| Crystal | Space group | Case | measured | Method | Volume [A^3/atom] |
|---|---|---|---|---|---|
| tetragonal PdRh | P4/mmm, No. 123 | - | - | PBE | 15 |
| B20 osmium monosilicide | - | - | volume = 13.22 Å³/atom (diffraction) | PBE | 14 |
| famatinite-type InGa<sub>3</sub>P<sub>4</sub> | - | - | - | PET-MAD-S 1.6 (machine-learned potential) | 22 |
| B1 quicklime | - | - | volume = 13.91 Å³/atom (diffraction) | revPBE+D3(BJ) | 14 |
| trigonal HfMoC | P3m1, No. 156 | - | - | PBEsol | 14 |
| AgGaTe2 | I-42d | - | volume = 29.51 Å³/atom (diffraction) | LDA | 29 |
| CsCl-type SbIn | Pm-3m | - | SbIn (F-43m): volume = 33.85 Å³/atom (diffraction) | LAK | 29 |
| cubic cesium potassium antimonide | - | - | - | PBEsol | 39 |
| tetragonal diplatinum silicide (Pt<sub>2</sub>Si) | I4/mmm, No. 139 | +0.5% (001) biaxial strain | unstrained Pt2Si (I4/mmm): volume = 15.49 Å³/atom (diffraction) | PBEsol | 15 |
| NaZnN | F-43m | - | - | r2SCAN+rVV10 | 12 |
| hexagonal cobalt arsenide (CoAs) | P6<sub>3</sub>/mmc, No. 194 | - | CoAs (Cmcm): volume = 13.43 Å³/atom (diffraction) | PBEsol | 13 |
| bct indium | - | +1% axial strain in the [100] direction | unstrained In (I4/mmm): volume = 25.49 Å³/atom (diffraction) | AM05 | 26 |
| YTl | R-3m | - | YTl (Pm-3m): volume = 26.39 Å³/atom (diffraction) | PBEsol | 26 |
| CaF2-type PtGa<sub>2</sub> | - | - | volume = 17.21 Å³/atom (diffraction) | MACE-MPA-0 (machine-learned potential) | 18 |
| diamond cubic Si | Fd-3m | - | volume = 20.02 Å³/atom (298 K, diffraction) | PBEsol | 20 |
| tetragonal GaBAs<sub>2</sub> | P-4m2, No. 115 | -1.2% (001) biaxial strain | - | PBE | 18 |
| L21 ZrPd<sub>2</sub>Al | - | - | - | EAM (force field) | 18 |
| RbK3I4 | Pm-3m | - | - | PBE | 48 |
| purple plague (AuAl<sub>2</sub>) | - | - | volume = 18.00 Å³/atom (diffraction) | PBEsol | 18 |
| cubic YC<sub>6</sub> | Pm-3m, No. 221 | - | - | SCAN | 10 |
| trigonal SrZn<sub>2</sub>Sb<sub>2</sub> | P-3m1, No. 164 | - | volume = 27.06 Å³/atom (diffraction) | PBE+D3(BJ) | 27 |
| rock salt zirconium carbide | Fm-3m, No. 225 | - | volume = 12.98 Å³/atom (298 K, diffraction) | PBE | 13 |
| hexagonal strontium diboride (SrB<sub>2</sub>) | P6/mmm, No. 191 | - | - | PBEsol | 13 |
| zinc blende SiGe | - | - | - | PBEsol | 21 |
| cubic ZrCd<sub>2</sub>Al | Fm-3m, No. 225 | - | - | PBEsol | 20 |
| A15 Nb<sub>3</sub>Os | - | - | volume = 16.79 Å³/atom (diffraction) | PBE | 17 |
| zinc blende gallium nitride | - | - | GaN (P63mc): volume = 11.52 Å³/atom (diffraction) | PBEsol | 11 |
| tetragonal MgHgS<sub>2</sub> | P-4m2, No. 115 | - | - | PBEsol | 24 |
| rhombohedral CSi<sub>3</sub> | R3m, No. 160 | - | - | LDA | 14 |
| Rb2IBr | P4/mmm | - | - | optB88-vdW | 45 |
| zinc blende aluminum arsenide | F-43m, No. 216 | - | volume = 22.67 Å³/atom (diffraction) | PET-OMat-S (machine-learned potential) | 24 |
| zinc blende gallium arsenide | F-43m, No. 216 | -3% (001) biaxial strain | unstrained GaAs (F-43m): volume = 22.59 Å³/atom (diffraction) | PET-OMAD-S+D3(BJ) (machine-learned potential) | 21 |